Relaxed structures from a DFT study of interstitial Pd in TeO2 (P41212)

They can include metastable forms and reference structures, such as a clean host or a free molecule. Learned potentials proposed many of the starting structures, and made any amorphous part.

A periodic cell (O64PdTe32, charge +1, atomic moments summing to 0.9 μB), relaxed in r2SCAN:
97
Lattice="0 9.6885 -7.7035 9.6885 0 -7.7035 -9.6885 0 -7.7035" pbc="T T T"
O -1.146 8.958 -20.554
O 1.23 7.828 -19.767
Te 0.141 9.412 -19.25
Pd -2.89 9.49 -19.29
O -1.751 6.015 -18.747
O -0.509 8.387 -17.798
O 4.144 8.417 -17.841
Te -2.236 7.145 -17.334
Te 2.558 7.09 -17.325
O 1.26 5.487 -16.803
O -3.587 5.599 -16.827
O 3.697 6.527 -15.935
O -1.147 6.589 -15.892
Te -4.709 5.014 -15.43
Te 0.1 4.972 -15.414
Te 0.078 0.156 -15.348
O 6.602 8.431 -14.993
O 1.7 3.623 -14.906
O -3.117 3.714 -14.899
O 1.627 8.444 -14.939
O -7.975 8.518 -14.886
O -3.132 8.525 -14.912
O 5.49 5.986 -14.075
O 0.659 6.037 -13.959
O -4.211 6.129 -13.999
O 0.641 1.242 -13.926
Te 7.03 7.169 -13.661
Te -7.348 7.36 -13.556
Te -2.591 2.578 -13.484
Te -2.596 7.405 -13.484
Te 2.182 7.39 -13.479
Te 2.26 2.562 -13.439
O -6.183 4.186 -12.994
O 3.51 4.189 -12.975
O -6.141 8.999 -12.974
O -1.357 9.04 -12.961
O 3.36 9.112 -12.979
O -1.309 4.167 -12.94
O 5.895 7.759 -12.293
O -3.763 3.062 -12.091
O 5.944 3.121 -12.079
O -3.73 7.917 -12.069
O 1.031 7.904 -12.079
O 1.125 3.101 -12.041
Te -5.045 4.68 -11.576
Te -0.156 4.734 -11.566
Te 4.654 4.726 -11.569
Te 9.512 4.7 -11.569
Te -4.998 9.525 -11.563
Te -0.214 9.555 -11.559
O -1.747 6.034 -11.097
O 3.094 1.159 -11.048
O -6.609 5.98 -11.047
O 3.062 6.04 -11.047
O -1.595 1.299 -10.939
O -5.604 3.545 -10.169
O 4.147 3.613 -10.139
O 8.976 3.582 -10.141
O -0.668 3.681 -10.075
O -0.751 8.454 -10.119
O 3.978 8.521 -10.144
Te -2.3 7.12 -9.661
Te 2.565 2.282 -9.627
Te 7.371 2.282 -9.618
Te -2.236 2.41 -9.553
Te 2.462 7.107 -9.617
Te -7.279 2.372 -9.493
O 6.113 0.639 -9.158
O -3.599 5.435 -9.181
O 1.292 0.68 -9.086
O -3.548 0.758 -9.063
O 1.277 5.459 -9.122
O -8.484 0.731 -9.044
O -1.172 6.541 -8.268
O 3.719 1.739 -8.236
O -6.056 1.773 -8.217
O 8.487 1.751 -8.184
O 3.646 6.629 -8.223
O -1.108 1.862 -8.146
Te -4.75 4.876 -7.817
Te 4.975 0.129 -7.745
Te -4.69 0.155 -7.698
Te 0.112 0.162 -7.716
Te 0.138 4.943 -7.71
O -3.129 3.64 -7.225
O 1.722 3.625 -7.247
O 0.688 1.208 -6.258
O 5.539 1.241 -6.348
O -4.202 1.259 -6.256
O 0.718 6.075 -6.317
Te -2.598 2.564 -5.761
Te 2.234 2.557 -5.782
O -1.343 4.21 -5.27
O 1.061 3.109 -4.417
Te 4.299 0.075 -3.799
O -1.779 1.187 -3.35
O 2.792 1.242 -3.313

A periodic cell (O32PdTe16), relaxed in r2SCAN with forces of up to 0.16 eV/Å left:
49
Lattice="-9.6885 0 0 0 -9.6885 0 -4.8443 -4.8443 7.7035" pbc="T T T"
Te -9.446 -9.484 0.039
Te -4.655 -9.538 0.045
Te -9.468 -4.634 0.047
O -3.088 -6.108 0.455
O -7.833 -5.915 0.473
O -3.117 -1.31 0.534
O -7.845 -1.137 0.53
O -8.84 -8.355 1.411
O -4.082 -3.789 1.38
O -4.007 -8.509 1.475
O -8.893 -3.516 1.456
Te -7.329 -7.018 1.929
Te -2.645 -2.522 1.901
Te -7.245 -2.245 1.929
Te -2.507 -7.114 1.956
O -10.571 -10.304 2.425
O -6.108 -10.242 2.475
O -10.993 -5.39 2.467
O -6.113 -5.395 2.507
O -8.571 -6.5 3.238
O -3.922 -2.2 3.244
O -3.685 -6.621 3.329
O -8.326 -11.475 3.422
Pd -2.842 -10.247 3.832
Te -9.464 -9.852 3.845
Te -9.782 -4.939 3.846
Te -4.96 -4.948 3.933
Te -5.19 -9.529 3.983
O -11.339 -8.543 4.43
O -6.849 -8.344 4.392
O -11.348 -3.671 4.448
O -6.478 -3.65 4.463
O -10.257 -6.124 5.247
O -10.099 -10.933 5.304
O -5.508 -6.112 5.315
O -5.662 -10.753 5.351
Te -11.832 -12.179 5.818
Te -11.877 -7.35 5.806
Te -7.093 -12.241 5.871
Te -7.194 -7.272 5.914
O -8.382 -8.972 6.323
O -13.254 -8.874 6.319
O -13.174 -4.068 6.326
O -8.298 -4.231 6.369
O -10.788 -7.962 7.228
O -6.02 -7.94 7.228
O -10.676 -12.738 7.263
O -5.905 -12.73 7.255
Te -9.534 -9.652 7.622

A periodic cell (O32PdTe16, charge +3, atomic moments summing to 0.9 μB), relaxed in r2SCAN with forces of up to 0.15 eV/Å left:
49
Lattice="-9.6885 0 0 0 -9.6885 0 -4.8443 -4.8443 7.7035" pbc="T T T"
Te -4.655 -9.571 0.039
Te -9.468 -9.501 0.043
Te -9.414 -4.745 0.051
O -2.909 -1.357 0.324
O -3.071 -6.029 0.403
O -7.861 -6.024 0.465
O -7.83 -1.203 0.494
O -3.955 -8.521 1.411
O -4.019 -3.691 1.372
O -8.901 -8.453 1.486
O -8.851 -3.599 1.452
Te -2.432 -2.626 1.658
Te -2.52 -7.025 1.915
Te -7.304 -2.338 1.896
Te -7.366 -7.067 1.986
O -11.009 -5.367 2.46
O -6.169 -5.43 2.515
O -6.216 -10.216 2.562
O -10.799 -10.399 2.736
O -3.626 -11.403 2.914
O -8.474 -11.526 3.344
O -8.604 -6.583 3.312
O -3.749 -6.604 3.284
Pd -2.804 -9.827 3.613
Te -9.808 -4.968 3.88
Te -4.975 -4.962 3.896
Te -9.404 -9.908 3.953
Te -5.293 -9.652 4.06
O -6.58 -8.329 4.433
O -11.353 -3.614 4.411
O -6.503 -3.648 4.434
O -11.369 -8.46 4.462
O -10.357 -6.094 5.304
O -5.61 -10.851 5.429
O -5.433 -6.054 5.385
O -10.043 -10.853 5.451
Te -11.861 -12.276 5.882
Te -7.154 -12.347 5.892
Te -11.963 -7.292 5.9
Te -7.136 -7.174 5.969
O -13.264 -8.929 6.302
O -8.395 -8.859 6.282
O -8.36 -4.279 6.294
O -13.17 -4.065 6.347
O -10.708 -12.828 7.28
O -5.957 -12.826 7.276
O -6.028 -7.951 7.288
O -10.837 -7.936 7.262
Te -9.524 -9.602 7.587

A periodic cell (O32PdTe16, charge +2), relaxed in r2SCAN with forces of up to 0.29 eV/Å left:
49
Lattice="-9.6885 0 0 0 -9.6885 0 -4.8443 -4.8443 7.7035" pbc="T T T"
Te -0.253 -9.383 0.043
Pd -7.021 -9.548 0.402
O -2.886 -1.326 0.431
O -7.987 -6.062 0.478
O -3.145 -6.044 0.468
O -8.306 -1.294 0.768
O -3.951 -8.604 1.341
O -9.066 -3.708 1.437
O -4.166 -3.612 1.4
O -9.373 -8.383 1.536
Te -2.558 -7.072 1.931
Te -7.529 -7.07 1.998
Te -7.53 -2.533 2.017
Te -2.569 -2.412 1.989
O -6.178 -10.337 2.221
O -6.214 -5.532 2.443
O -10.997 -10.467 2.501
O -11.149 -5.399 2.482
O -3.801 -11.418 3.228
O -3.831 -6.691 3.277
O -8.702 -6.512 3.352
O -8.538 -11.602 3.479
Te -5.013 -9.756 3.634
Te -9.864 -9.825 3.833
Te -4.987 -5.021 3.794
Te -9.944 -4.929 3.855
O -6.602 -8.401 4.198
O -6.537 -3.564 4.187
O -11.391 -8.51 4.315
O -11.566 -3.581 4.364
O -5.633 -10.803 5.068
O -10.39 -10.911 5.335
O -10.462 -6.035 5.275
O -5.554 -5.997 5.292
Te -7.12 -12.145 5.594
Te -7.101 -7.424 5.734
Te -11.92 -12.105 5.79
Te -11.976 -7.437 5.769
O -8.382 -9.036 6.25
O -8.114 -4.231 6.195
O -13.176 -9.106 6.266
O -13.167 -4.263 6.678
O -5.82 -12.601 6.944
O -10.786 -12.855 7.145
O -5.897 -8.006 7.064
O -10.819 -7.918 7.167
Te -14.404 -9.6 7.603
Te -9.166 -4.892 7.593
Te -9.526 -9.562 7.659

A periodic cell (O64PdTe32, charge +2), relaxed in r2SCAN:
97
Lattice="0 9.6885 -7.7035 9.6885 0 -7.7035 -9.6885 0 -7.7035" pbc="T T T"
O -1.377 9.064 -20.667
O 0.96 7.802 -19.831
Te -0.234 9.572 -19.264
O -1.736 6.003 -18.762
O -0.741 8.464 -17.83
O 4.266 8.521 -17.682
Te -2.293 7.1 -17.332
Te 2.567 7.1 -17.283
O -3.557 5.446 -16.84
O 1.304 5.522 -16.815
O -1.165 1.841 -15.9
O -1.125 6.566 -15.948
O 3.694 6.589 -15.863
Te -4.701 4.857 -15.474
Te 0.013 0.212 -15.449
Te 0.161 4.964 -15.415
O -8.105 8.47 -14.975
O -2.905 8.503 -15.011
O -3.118 3.626 -14.932
O 1.759 3.657 -14.913
O 1.74 8.509 -14.922
O 6.555 8.484 -14.936
O 0.659 1.238 -14.01
O -4.098 5.951 -14.026
O 0.673 6.091 -13.998
O 5.529 6.069 -13.979
Te -7.762 7.276 -13.608
Te -2.225 7.501 -13.58
Te -2.577 2.529 -13.483
Te 2.255 2.544 -13.478
Te 2.282 7.414 -13.484
Te 7.085 7.394 -13.481
Pd -5.283 7.391 -13.268
O 3.555 4.137 -12.964
O -1.298 4.163 -12.976
O 3.537 9.02 -12.959
O -1.234 9.083 -12.95
O -6.168 4.173 -12.941
O -6.155 9.056 -12.632
O -3.606 7.961 -12.335
O -3.72 3.052 -12.078
O 1.114 3.073 -12.07
O 5.976 3.053 -12.068
O 1.123 7.937 -12.083
O 5.934 7.915 -12.086
Te -0.143 4.702 -11.596
Te 4.697 4.694 -11.575
Te 4.684 9.536 -11.557
Te -4.983 4.638 -11.545
Te -0.072 9.565 -11.487
Te 4.666 0.107 -11.29
O -1.719 1.214 -11.062
O -1.745 6.029 -11.094
O 3.11 6.003 -11.084
O 3.106 1.246 -10.974
O -6.53 6.01 -10.98
O -5.505 3.515 -10.121
O -0.681 3.635 -10.114
O 4.166 3.601 -10.119
O 9.017 3.598 -10.122
O -0.66 8.423 -10.13
O 4.16 8.412 -10.121
Te 7.417 2.338 -9.651
Te 2.596 7.113 -9.658
Te -7.12 2.252 -9.619
Te -2.285 2.302 -9.617
Te -2.287 7.087 -9.639
Te 2.537 2.374 -9.526
O -3.559 0.688 -9.154
O 1.256 5.447 -9.161
O -8.498 0.682 -9.145
O 1.288 0.727 -9.122
O 6.1 0.727 -9.076
O -3.579 5.513 -9.129
O -6.016 1.638 -8.206
O -1.14 1.769 -8.223
O 3.68 1.792 -8.17
O -1.148 6.513 -8.249
O 3.679 6.514 -8.238
Te 0.075 4.851 -7.859
Te -4.651 0.142 -7.725
Te 4.986 0.122 -7.676
Te 0.164 0.155 -7.726
Te -4.701 4.971 -7.704
O 1.717 3.637 -7.226
O -3.1 3.658 -7.212
O -4.137 1.231 -6.293
O 0.681 1.246 -6.285
O 0.608 5.959 -6.334
O 5.539 1.224 -6.249
Te 2.255 2.542 -5.765
Te -2.558 2.557 -5.776
O -1.31 4.175 -5.263
O 1.106 3.069 -4.372
Te -0.163 4.699 -3.864
O 3.064 1.12 -3.334
O -1.701 1.162 -3.301

A periodic cell (O64PdTe32, charge +4), relaxed in r2SCAN:
97
Lattice="0 9.6885 -7.7035 9.6885 0 -7.7035 -9.6885 0 -7.7035" pbc="T T T"
O -1.329 9.046 -20.666
O 1.087 7.781 -19.66
Te 4.585 9.654 -19.379
Te -0.149 9.541 -19.285
O -1.737 6.061 -18.776
O 4.013 8.536 -18.008
O -0.733 8.519 -17.822
Te -2.284 7.147 -17.335
Te 2.515 7.133 -17.291
O -3.539 5.495 -16.822
O 1.274 5.539 -16.77
O 3.768 6.665 -15.961
O -5.917 6.606 -15.876
O -1.137 6.65 -15.926
Te -4.678 4.947 -15.423
Te 4.957 5.027 -15.37
Te 0.083 5.056 -15.377
O -3.154 8.385 -14.976
O -3.088 3.619 -14.948
O 1.7 8.547 -14.875
O 6.586 8.492 -14.917
O 1.71 3.789 -14.842
O -8.111 8.156 -14.77
O 0.849 0.894 -14.287
O 5.503 6.116 -13.953
O -4.132 5.987 -13.931
O 0.568 6.152 -13.919
Te -2.615 2.572 -13.457
Te 7.109 7.422 -13.451
Te 2.337 2.849 -13.358
Te -2.631 7.349 -13.394
Te 2.203 7.47 -13.414
Te -7.484 7.099 -13.286
O -6.311 9.125 -13.141
O -6.213 4.192 -12.924
O -1.41 4.264 -12.91
O 3.535 4.333 -12.925
O -1.382 9.006 -12.905
O 3.495 9.036 -12.916
O -3.907 7.966 -12.188
O -3.794 3.08 -12.075
O 5.905 3.121 -12.117
O 1.027 3.218 -12.071
O 5.947 7.954 -12.058
O 1.052 8.022 -12.006
Te -5.037 4.703 -11.574
Te -0.218 4.844 -11.587
Te 4.697 9.542 -11.554
Te -0.178 9.66 -11.632
Te 9.497 4.725 -11.531
Te 4.751 4.789 -11.491
O -1.602 1.302 -11.094
O 3.057 1.31 -11.136
O -1.807 6.21 -11.087
O -6.616 1.216 -11.001
O -6.635 5.987 -11.006
O 3.143 6.052 -11.027
O -5.576 3.594 -10.063
O 4.181 3.645 -10.124
O 8.917 3.634 -10.119
O -0.738 3.777 -10.089
O 4.181 8.477 -10.077
O -0.7 8.796 -9.986
Te 7.331 2.324 -9.717
Te -7.112 2.427 -9.681
Te -2.178 2.386 -9.662
Te 2.564 2.319 -9.608
Te 2.608 7.109 -9.57
Te -2.414 7.089 -9.526
O -3.505 0.64 -9.196
O 1.329 0.691 -9.112
O 6.198 0.654 -9.12
O -3.549 5.504 -9.104
O 1.347 5.482 -9.057
O -8.25 0.287 -8.913
O 8.674 1.699 -8.437
O 3.764 1.771 -8.265
O -1.112 6.605 -8.261
O -1.079 1.833 -8.246
O -6.139 1.785 -8.119
Te -0.289 9.655 -8.004
Te -4.474 0.035 -7.756
Te 0.15 0.16 -7.739
Te 4.993 0.167 -7.742
Te 0.163 4.913 -7.729
Pd -7.133 0.135 -7.279
O 1.704 3.615 -7.201
O -3.161 3.69 -7.208
O -4.103 1.146 -6.319
O 0.634 1.243 -6.256
O 5.537 1.231 -6.287
O 0.675 5.968 -6.2
Te -2.547 2.642 -5.765
Te 2.217 2.517 -5.749
O -1.333 4.217 -5.255
O 1.094 3.073 -4.341
O -1.832 1.307 -3.491

A periodic cell (O64PdTe32), relaxed in r2SCAN with forces of up to 0.13 eV/Å left:
97
Lattice="0 9.6885 -7.7035 9.6885 0 -7.7035 -9.6885 0 -7.7035" pbc="T T T"
O -1.229 9.047 -20.643
O 1.162 7.905 -19.786
Te -0.11 9.546 -19.205
Te 4.631 9.529 -19.214
O -1.718 5.97 -18.714
O 4.211 8.348 -17.81
O -0.686 8.383 -17.846
Te -2.264 7.103 -17.313
Te 2.556 7.122 -17.337
O -3.476 5.451 -16.783
O 1.254 5.535 -16.817
O -1.01 1.794 -15.864
O -1.133 6.63 -15.879
O 3.657 6.575 -15.914
Te -4.686 4.962 -15.423
Te 0.133 4.994 -15.405
Te 4.95 9.658 -15.203
O 1.7 3.643 -14.953
O -7.887 8.473 -14.915
O -3.111 8.546 -14.883
O 1.62 8.489 -14.884
O 6.778 8.568 -14.904
O -3.137 3.634 -14.813
O 5.594 6.171 -14.092
O -4.155 6.112 -14.003
O 0.854 1.215 -13.941
O 0.673 6.042 -13.941
Te 2.329 2.654 -13.477
Te -7.367 7.374 -13.465
Te -2.594 7.417 -13.458
Te 2.236 7.408 -13.464
Te 7.23 7.443 -13.472
Te -2.584 2.522 -13.408
O 3.533 4.44 -13.182
O -6.1 4.136 -12.961
O -6.095 8.973 -12.986
O -1.293 4.113 -12.921
O 3.501 9.029 -12.876
O -1.318 9.067 -12.928
O 5.912 3.295 -12.177
O 1.175 3.145 -12.086
O 1.055 7.929 -12.091
O -3.715 7.956 -12.05
O 6.012 7.983 -12.129
O -3.694 3.064 -11.987
Te 4.678 5.001 -11.782
Te -4.985 4.697 -11.556
Te -0.124 9.54 -11.552
Te -0.133 4.698 -11.548
Te 4.712 9.59 -11.538
O 3.079 6.295 -11.249
O -6.603 5.991 -11.051
O -1.728 6.031 -11.053
O 2.876 0.872 -11.01
O -6.552 1.212 -11.019
O -1.704 1.162 -10.997
O 3.884 4.02 -10.422
O 9.131 3.614 -10.154
O -5.518 3.618 -10.104
O -0.643 3.587 -10.112
O -0.652 8.454 -10.107
O 4.2 8.482 -10.091
Te 2.601 7.205 -9.653
Te -7.101 2.316 -9.596
Te -2.265 2.299 -9.591
Te 7.662 2.405 -9.602
Pd 5 2.561 -9.614
Te -2.255 7.132 -9.62
Te 2.545 1.98 -9.467
O 1.329 5.535 -9.158
O -3.573 5.552 -9.177
O 1.067 0.561 -9.145
O -8.329 0.653 -9.092
O -3.56 0.704 -9.088
O 5.919 0.813 -8.877
O 3.764 6.577 -8.315
O -5.971 1.802 -8.178
O -1.174 1.769 -8.15
O -1.122 6.549 -8.223
O 3.294 1.159 -7.866
Te -4.686 5.014 -7.752
Te 0.209 4.969 -7.763
Te -9.426 0.127 -7.658
Te -4.69 0.165 -7.686
Te 0.034 0.089 -7.625
O -3.069 3.699 -7.258
O 1.805 3.615 -7.222
O 0.648 1.237 -6.264
O -4.162 1.29 -6.262
O 0.735 6.059 -6.307
O 5.441 1.164 -6.109
Te 2.277 2.516 -5.768
Te -2.606 2.626 -5.786
O -1.26 4.23 -5.285
O 1.119 3.138 -4.399
Te -0.084 4.758 -3.936
O -1.723 1.188 -3.278

A periodic cell (O64PdTe32, charge +3, atomic moments summing to 0.9 μB), relaxed in r2SCAN:
97
Lattice="0 9.6885 -7.7035 9.6885 0 -7.7035 -9.6885 0 -7.7035" pbc="T T T"
O -1.304 9.027 -20.665
O 1.134 7.779 -19.658
Te -0.124 9.551 -19.292
O -1.727 6.067 -18.803
O 4.053 8.493 -18.037
O -0.717 8.524 -17.831
Te -2.257 7.148 -17.356
Te 2.548 7.126 -17.326
O -3.549 5.514 -16.85
O 1.295 5.517 -16.813
O -1.111 6.614 -15.961
O 3.775 6.647 -15.974
O -5.932 6.644 -15.892
Te -4.675 4.984 -15.43
Te 0.121 5.033 -15.414
Te 5.002 5.016 -15.411
O -2.961 8.427 -14.973
O -3.096 3.662 -14.943
O 1.753 3.77 -14.877
O 1.727 8.538 -14.899
O 6.596 8.509 -14.914
O -8.177 8.219 -14.75
O 0.68 1.032 -14.149
O -4.118 6.063 -13.981
O 0.62 6.143 -13.969
O 5.523 6.105 -13.974
Te -2.594 2.595 -13.476
Te 2.243 7.449 -13.453
Te 7.114 7.404 -13.473
Te 2.34 2.81 -13.385
Te -2.54 7.35 -13.411
Te -7.484 7.124 -13.336
O -6.237 9.096 -13.175
O -6.16 4.191 -12.951
O 3.527 9.04 -12.962
O -1.383 4.253 -12.918
O 3.553 4.292 -12.939
O -1.313 8.995 -12.947
O -3.807 7.986 -12.194
O -3.762 3.074 -12.078
O 5.954 3.114 -12.122
O 1.059 3.213 -12.082
O 5.957 7.948 -12.08
O 1.104 7.983 -12.034
Te -5.066 9.62 -11.707
Te -5.004 4.709 -11.586
Te 9.519 4.726 -11.56
Te -0.192 4.835 -11.587
Te 4.711 9.544 -11.587
Te -0.165 9.585 -11.587
Te 4.753 4.775 -11.51
O -1.56 1.317 -11.122
O 3.075 1.28 -11.146
O -1.778 6.181 -11.092
O -6.61 1.199 -11.027
O -6.603 5.968 -11.029
O 3.147 6.039 -11.032
O 8.92 3.626 -10.162
O -5.538 3.582 -10.093
O 4.198 3.626 -10.145
O -0.693 3.772 -10.098
O 4.187 8.466 -10.131
O -0.74 8.63 -10.057
Te 7.318 2.329 -9.746
Te -7.08 2.413 -9.696
Te -2.162 2.366 -9.667
Te 2.576 2.301 -9.632
Te -2.339 7.143 -9.562
Te 2.61 7.139 -9.602
O -3.388 0.643 -9.203
O 1.352 0.673 -9.128
O 6.189 0.659 -9.134
O -3.522 5.512 -9.123
O 1.341 5.52 -9.073
O -8.351 0.393 -8.884
O 8.603 1.784 -8.386
O -1.028 1.842 -8.263
O 3.762 1.77 -8.272
O -6.083 1.747 -8.18
O -1.111 6.61 -8.239
Te -4.37 0.007 -7.765
Te 9.399 0.109 -7.824
Te 0.158 4.933 -7.751
Te 0.175 0.156 -7.746
Te 5.001 0.171 -7.749
Pd -7.128 0.156 -7.312
O 1.724 3.631 -7.22
O -3.117 3.679 -7.227
O -4.03 1.163 -6.339
O 0.676 1.24 -6.274
O 5.544 1.247 -6.304
O 0.675 5.971 -6.213
Te 2.236 2.523 -5.776
Te -2.513 2.625 -5.784
O -1.307 4.228 -5.279
O 1.116 3.084 -4.369
O -1.808 1.261 -3.467

A periodic cell (O32PdTe16, charge +2), relaxed in r2SCAN with forces of up to 0.32 eV/Å left:
49
Lattice="-9.6885 0 0 0 -9.6885 0 -4.8443 -4.8443 7.7035" pbc="T T T"
Te -9.484 -9.514 0.043
Te -4.691 -9.545 0.033
Te -9.474 -4.77 0.079
O -7.793 -6.083 0.403
O -3.094 -5.944 0.4
O -7.983 -1.219 0.485
O -3.164 -1.231 0.54
O -4.035 -8.423 1.403
O -8.907 -8.441 1.457
O -8.757 -3.759 1.496
O -4.298 -3.612 1.496
Te -7.246 -7.153 1.845
Te -2.498 -7.058 1.795
Te -7.348 -2.28 1.906
Te -2.658 -2.346 1.951
O -10.961 -5.28 2.322
O -10.986 -10.5 2.369
O -6.201 -10.219 2.488
O -6.047 -5.562 2.475
O -8.561 -6.486 3.086
O -3.591 -6.534 3.232
O -8.533 -11.533 3.308
O -3.772 -11.409 3.365
Te -9.872 -9.988 3.79
Te -4.814 -4.949 3.755
Te -9.884 -4.825 3.781
Te -4.972 -9.865 3.857
O -11.555 -8.774 4.36
O -6.501 -3.853 4.463
O -11.463 -3.813 4.496
O -6.669 -8.213 4.606
Pd -8.674 -7.592 4.715
O -10.292 -6.358 4.952
O -10.25 -11.075 5.275
O -5.583 -10.941 5.261
O -5.011 -6.153 5.266
Te -12.068 -7.561 5.708
Te -7.103 -12.322 5.769
Te -11.941 -12.246 5.867
Te -6.613 -6.948 6.072
O -13.314 -9.055 6.271
O -8.442 -4.24 6.283
O -8.412 -8.677 6.441
O -13.212 -4.065 6.367
O -6.012 -12.782 7.244
O -10.922 -7.967 7.155
O -10.809 -12.753 7.296
O -5.782 -7.915 7.461
Te -9.585 -9.491 7.671

A periodic cell (O32PdTe16, charge +4), relaxed in r2SCAN with forces of up to 0.15 eV/Å left:
49
Lattice="-9.6885 0 0 0 -9.6885 0 -4.8443 -4.8443 7.7035" pbc="T T T"
Te -4.788 -4.625 0.046
Te -4.831 -9.705 0.127
Te -9.47 -9.629 0.057
O -3.136 -6.314 0.426
O -7.875 -1.259 0.44
O -3.139 -1.281 0.437
O -7.983 -6.017 0.463
O -8.855 -8.527 1.448
O -9.077 -3.592 1.4
O -4.025 -3.7 1.501
O -4.173 -8.702 1.577
Te -7.521 -2.531 1.78
Te -2.434 -2.303 1.844
Te -7.433 -7.091 1.915
Te -2.432 -7.1 2.037
O -10.924 -10.3 2.354
O -11.013 -5.509 2.42
O -6.248 -5.308 2.46
O -5.847 -10.409 2.727
O -8.433 -11.285 3.221
O -3.466 -11.347 3.343
O -8.635 -6.618 3.293
O -3.77 -6.533 3.262
Te -4.36 -9.65 3.696
Te -4.974 -5.023 3.809
Te -9.92 -9.761 3.867
Te -9.826 -5.016 3.865
Pd -6.853 -10.793 4.427
O -6.737 -8.713 4.365
O -11.472 -8.482 4.406
O -11.456 -3.807 4.393
O -6.676 -3.155 4.625
O -5.659 -6.147 5.143
O -10.357 -11.01 5.203
O -5.117 -10.55 5.295
O -10.257 -6.136 5.326
Te -11.951 -12.361 5.817
Te -7.206 -7.479 5.77
Te -11.935 -7.314 5.84
O -8.461 -9.046 6.345
O -13.288 -4.198 6.301
Te -7.386 -12.332 6.359
O -13.152 -8.906 6.351
O -8.461 -4.196 6.431
O -6.009 -7.979 7.15
O -10.802 -12.912 7.247
O -10.829 -7.88 7.31
O -6 -12.788 7.48
Te -14.404 -9.585 7.564

A periodic cell (O32PdTe16, charge +4), relaxed in r2SCAN with forces of up to 0.31 eV/Å left:
49
Lattice="-9.6885 0 0 0 -9.6885 0 -4.8443 -4.8443 7.7035" pbc="T T T"
Te -9.36 -4.579 0.004
O -7.788 -5.75 0.527
O -3.154 -1.035 0.575
O -2.969 -6.209 0.721
O -7.957 -1.001 0.691
Pd -0.954 -6.752 0.799
O -9.073 -8.066 1.059
O -4.131 -3.546 1.388
O -4.475 -8.422 1.503
O -9.107 -3.516 1.492
Te -7.286 -6.978 1.94
Te -2.594 -2.233 1.929
Te -7.373 -2.215 2.053
Te -2.969 -7.45 2.231
O -10.932 -10.296 2.416
O -6.112 -10.422 2.502
O -6.072 -5.491 2.482
O -10.94 -5.752 2.554
O -8.469 -6.593 3.345
O -3.685 -11.46 3.406
O -8.524 -11.428 3.472
O -3.867 -6.647 3.631
Te -4.988 -9.882 3.926
Te -9.853 -9.826 3.871
Te -9.763 -4.995 3.857
Te -5.077 -4.908 4
O -6.551 -8.472 4.298
O -11.474 -8.415 4.292
O -11.392 -3.742 4.293
O -6.704 -3.582 4.272
O -10.474 -10.906 5.284
O -5.611 -10.932 5.342
O -10.261 -6.111 5.327
O -5.729 -5.961 5.42
Te -11.97 -12.319 5.706
Te -7.309 -12.182 5.688
Te -7.141 -7.518 5.789
Te -11.882 -7.302 5.758
O -13.245 -8.943 6.207
O -13.253 -4.364 6.186
O -8.394 -9.127 6.264
O -8.458 -4.139 6.304
O -6.041 -12.839 7.009
O -10.882 -12.838 7.159
O -6.017 -8.177 7.206
O -10.805 -8 7.167
Te -9.633 -14.427 7.646
Te -14.326 -4.814 7.65
Te -9.581 -9.479 7.693

A periodic cell (O32PdTe16, charge +4), relaxed in r2SCAN with forces of up to 0.19 eV/Å left:
49
Lattice="-9.6885 0 0 0 -9.6885 0 -4.8443 -4.8443 7.7035" pbc="T T T"
Te -9.38 -9.614 0.019
O -2.812 -6.181 0.219
Te -4.545 -4.905 0.187
Te -9.523 -4.731 0.178
O -3.19 -1.224 0.475
O -7.809 -1.125 0.469
O -7.874 -6.014 0.62
O -4.047 -8.477 1.137
O -8.952 -8.403 1.414
O -8.834 -3.534 1.443
Te -2.412 -7.526 1.525
O -3.783 -3.991 1.728
Te -7.421 -7.176 2.011
Te -7.309 -2.197 1.977
Te -2.46 -2.058 2.017
O -10.731 -5.189 2.27
O -10.977 -10.179 2.513
O -6.151 -10.192 2.48
O -6.182 -5.517 2.637
O -3.5 -6.652 2.846
O -8.516 -11.405 3.337
O -3.781 -11.346 3.312
O -8.618 -6.602 3.448
Pd -2.679 -4.948 3.368
Te -9.476 -4.862 3.838
Te -5.025 -9.753 3.906
Te -9.778 -9.797 3.964
Te -5.201 -4.944 4.098
O -11.436 -3.314 4.142
O -6.502 -3.59 4.387
O -6.624 -8.542 4.472
O -11.356 -8.628 4.551
O -11.005 -5.712 4.694
O -10.26 -11.006 5.345
O -5.555 -10.917 5.378
O -5.511 -6.152 5.457
Te -11.936 -12.131 5.82
Te -7.095 -12.06 5.81
Te -11.971 -7.679 6.03
Te -7.152 -7.518 5.966
O -8.692 -4.579 5.964
O -13.341 -4.07 6.206
O -13.221 -9.131 6.386
O -8.387 -9.094 6.429
O -10.862 -12.907 7.145
O -6.202 -12.978 7.177
O -5.934 -8.038 7.31
O -10.703 -8.091 7.383
Te -9.64 -4.875 7.566

A periodic cell (O32PdTe16), relaxed in r2SCAN with forces of up to 0.20 eV/Å left:
49
Lattice="-9.6885 0 0 0 -9.6885 0 -4.8443 -4.8443 7.7035" pbc="T T T"
Te -9.631 -9.624 0.041
Te -4.708 -9.729 0.097
Te -4.733 -4.641 0.058
O -3.005 -1.235 0.437
O -7.933 -6.055 0.483
O -3.212 -6.049 0.542
O -7.989 -1.203 0.451
O -8.978 -8.472 1.39
O -8.97 -3.626 1.401
O -4.166 -8.56 1.492
O -4.041 -3.521 1.478
Te -2.601 -7.165 1.939
Te -7.41 -7.136 1.935
Te -7.441 -2.283 1.897
Te -2.507 -2.254 1.951
O -10.932 -10.099 2.149
O -6.155 -5.506 2.449
O -6.141 -10.352 2.466
O -11.021 -5.533 2.47
O -8.619 -11.368 3.219
O -3.668 -11.339 3.294
O -8.598 -6.605 3.305
O -3.769 -6.642 3.324
Te -9.859 -9.675 3.639
Te -4.98 -9.81 3.84
Te -4.983 -5.028 3.843
Te -9.873 -5.008 3.868
O -11.464 -8.364 4.228
O -6.631 -8.6 4.434
O -6.629 -3.744 4.389
O -11.559 -3.882 4.476
O -10.803 -10.865 4.687
O -5.451 -11.018 5.251
O -10.307 -6.154 5.303
O -5.504 -6.153 5.253
Te -11.978 -7.355 5.734
Te -7.032 -12.23 5.766
Te -7.128 -7.417 5.812
Te -12.075 -12.466 5.922
Pd -9.603 -11.59 6.208
O -13.257 -9 6.247
O -13.438 -4.216 6.245
O -8.42 -8.931 6.373
O -8.567 -4.11 6.394
O -6.029 -12.813 7.25
O -5.974 -7.957 7.218
O -10.894 -7.948 7.163
O -11.127 -13.213 7.453
Te -14.366 -9.554 7.665
